First-principles data

[r²SCAN] Sr2BeP2 (Cmc2_1, No. 36): volume per atom = 25 A^3/atom
[HSE] Ga3P2As (C222, No. 21): volume per atom = 21 A^3/atom
[HSE] VCo3Ga4 (P4/mmm, No. 123): volume per atom = 12 A^3/atom
[PET-MAD-S 1.6+D3(BJ) (machine-learned potential)] silver bismuth tungstate (P-1, No. 2): volume per atom = 13 A^3/atom
[GGA-PBEsol] Sc2RuCu2 (I4/mmm, No. 139): volume per atom = 15 A^3/atom
[PET-MAD-S 1.6+D3(BJ) (machine-learned potential)] scandium sesquioxide (P-42_1c, No. 114): volume per atom = 14 A^3/atom; vs measured: Sc2O3 (Ia-3): volume 11.80 Å³/atom (diffraction)
[PET-OMAD-S (machine-learned potential)] Ga3Al2N4P (R3m, No. 160), -0.5% biaxial strain in the (10-10) plane: volume per atom = 12 A^3/atom
[r²SCAN] InAgSeTe (R-3m): volume per atom = 27 A^3/atom